Simulation summary

| Crystal | Symmetry | System | Functional | Result | expt. |
|---|---|---|---|---|---|
| SrHfO3 | Pnma | (100) surface | r2SCAN meta-GGA | surface energy per unit area 1.45 J m-2 | - |
| Hf₃CaO | Cmcm, orthorhombic | - | r2SCAN meta-GGA | crystal density 9.95 g/cc; energy relative to competing phases 459 meV/atom; cohesive energy of the solid 5.63 eV atom⁻¹; density of states at the Fermi level 0.58 per eV per atom | - |
| thortveitite (Sc₂Si₂O₇) | C2/m, monoclinic | gap: HSE06, wavelength: 589, thickness: 500 | an independent-particle absorption spectrum (r2SCAN, shifted to HSE06's gap) | theoretical absorption onset offset E_onset − Eg 0.31 eV; optical constant n at 589 nm 1.78; birefringence at 589 nm 0.062 | refractive index 1.793 (thortveitite, single crystal, at 589 nm, middle principal value) |
| (311) InNi₂O₄ surface | Fd3̄m, cubic | - | r2SCAN meta-GGA | workfunction 4.98 eV | - |
| alpha-Cu₂BaSe₂ | - | - | HSE06 hybrid DFT | theoretical electronic band gap 1.73 eV | band gap 1.8 eV (powder, 295 K, diffuse reflectance) |
| HgY₃Te₂ | Immm, orthorhombic | - | linear response in PBEsol | electron-phonon coupling constant λ 0.27 | - |
| InNd₄Te₃ | I4/mmm, tetragonal | - | r2SCAN meta-GGA | ΔHf -1.46 eV atom⁻¹ | - |
| zinc blende BePo | F4̄3m, cubic | - | r2SCAN+rVV10 | ΔHf -0.12 eV atom⁻¹ | - |
| Sc4Sb3S | Cmmm | - | r2SCAN+rVV10 | compression modulus 78 GPa | - |
| Co₂CaO₄ | I4₁/a, tetragonal | - | Boltzmann equation in r2SCAN+U+rVV10 | off-diagonal share of the phonon thermal conductivity at room temperature in an r2SCAN+U BTE calculation 7.58 %; mean fractional linewidth ⟨Γ/ω⟩ at room temperature from the r2SCAN+U phonon Boltzmann equation 2.09 % | - |
| LiNb3O8 | P21/c | (10-1) surface | r2SCAN meta-GGA | surface energy per unit area 1.03 J m-2 | - |
| LaGaSe2 | R-3m | temperature: 300, bands: hse06, carriers: electrons, doping: 19 | strained cells' levels (r2SCAN, without spin-orbit coupling) | electron DP constant 3.1 eV | - |